DFT results

Task: estimate the r²SCAN+rVV10 result for ZnSnSbP (I212121).
Answer: elastic modulus c<sub>11</sub> 88.8 GPa, elastic modulus c<sub>12</sub> 47.0 GPa, elastic modulus c<sub>13</sub> 44.9 GPa, elastic modulus c<sub>22</sub> 90.3 GPa, elastic modulus c<sub>23</sub> 44.7 GPa and elastic modulus c<sub>33</sub> 92.1 GPa

Q: What does r²SCAN+rVV10 give for C<sub>6</sub>H<sub>15</sub>Cl<sub>3</sub>N<sub>3</sub>P<sub>3</sub> (P-1)?
A: The V/N is 11.1 A^3/atom.
When C6H15Cl3N3P3 (P-1) is measured, the volume is 11.81 Å³/atom (180 K, diffraction).